{"formula": "UCdO4", "sg": "Cmmm", "experiment": "volume = 14.09 Å³/atom (diffraction)", "xc": "GGA-PBEsol", "volume per atom [Å³/atom]": 14}
{"formula": "Mg₃CdZn₂Te₆", "sg": "Cm", "xc": "PET-MAD-S 1.6 (machine-learned potential)", "G_VRH [GPa]": 14.05, "aggregate Young's modulus Y (VRH) [GPa]": 37.63, "Poisson's ratio (Voigt–Reuss–Hill average)": 0.339, "longitudinal sound speed in the polycrystalline material [km s⁻¹]": 3.520, "v_t (polycrystal) [km s⁻¹]": 1.737, "Debye temperature Θ_D from the average sound velocity [K]": 182.6}